First-principles data

With PET-MAD-S 1.6 (machine-learned potential), we obtain for KTaN2 (I-42d, No. 122) a volume of 18 Å³/atom. Calculations on Fe4Pt2Pd2Ni (C2/m, No. 12) with EAM (force field) (remark: doubtful: it relaxed to a cell whose proportions differ from the given one's by over 8%) yield a volume of 13 Å³/atom. With BLYP, we obtain for hieratite (KSF) a volume of 16 Å³/atom. When K2SiF6 (Fm-3m) is measured, the volume is 14.99 Å³/atom (diffraction). With GGA-PBEsol, we obtain for In2Al3P5 (C2) a volume of 22 Å³/atom. With HSE, we obtain for HfSi2C3 (Imm2, No. 44) a volume of 12 Å³/atom. Calculations on BaZnGa (P63/mmc, No. 194) with r²SCAN+SOC yield a volume of 29 Å³/atom. Calculations on Ba3Sr2Ca (Pm, No. 6) with PET-OMAD-S (machine-learned potential) yield a volume of 53 Å³/atom. With EAM (force field), we obtain for Pt3Ni (Pmmm, No. 47) a volume of 14 Å³/atom. With GGA-PBEsol, we obtain for Ta4W3 (Cm) a volume of 17 Å³/atom. With PET-OMat-S (machine-learned potential), we obtain for BaZrPd2Sb2 (P-3m1, No. 164) a volume of 25 Å³/atom. With PET-OMAD-S (machine-learned potential), we obtain for c-boron monoarsenide a volume of 14 Å³/atom. Measurements on it find a volume of 13.63 Å³/atom (diffraction). With PET-OMat-S (machine-learned potential), we obtain for Ti2V2C3 (C2/m, No. 12) a volume of 11 Å³/atom.